NaNbOH3 [P-1] (at 9 GPa) was studied in RPBE, where its DOS near E_F (about ±0.4 eV) equals 0.225 states/eV per atom.

A sheet of CdSe was studied in HSE06, where its VBM depth below vacuum equals 5.52 eV.

V4GaSe8 [F-43m] (on the lattice of V4GaS8) was studied in SCAN, where its calculated band gap equals 0.00 eV. Experimentally, unstrained V4GaSe8 (cubic lacunar spinel, F-43m) has a band gap of 0.17 eV (single crystal, 300 K, infrared reflectivity).

PbSi3C4 [P3m1] was studied in GFN1-xTB (tight binding), where its C13 equals 74.72 GPa, its C33 equals 382.4 GPa and its C44 equals 87.19 GPa.

Within PBEsol, Zr3N [R-3c] is found to have a density of states at the Fermi level of 0.825 states/eV per atom.

Zn4CdMg3O8 [Pm] (under an applied pressure of 12 GPa) was studied in LDA, where its calculated band gap equals 1.51 eV.

In2Ga3As3Bi2 [R3m] was studied in PBE+D3(BJ), where its calculated band gap equals 0.00 eV.

Within rev-vdW-DF2, Sr2ZrRuO6 [I4/m] (+3.6% uniaxial strain along [100], other dimensions held) is found to have a DOS near E_F (about ±0.2 eV) of 0.277 states/eV per atom, a spin polarization P close to the Fermi level of -92.92 % and a maximum spin magnetic moment on a single atom of 1.412 μB.

Within LDA, Zn4SSe2Te [Amm2] is found to have a cell volume per atom of 22.2 Å3/atom.

GaAlP2 [Ima2] was studied in PBEsol, where its energy difference ΔE with respect to the P-4m2 ordered configuration equals -0.397 meV/atom.

Within MACE-MPA-0 (machine-learned potential), NbBiY2O7 [Imma] is found to have a frequency of the lowest Γ-point optical mode (negative values denote imaginary frequencies) of -130.8 cm-1.

Within PET-MAD-S 1.6 (machine-learned potential), GaCuTe2 [R-3m] is found to have a ΔH_f of -0.11 eV per atom. Experiment gives GaCuTe2 (I-42d) a formation enthalpy of -168.2 kJ/mol.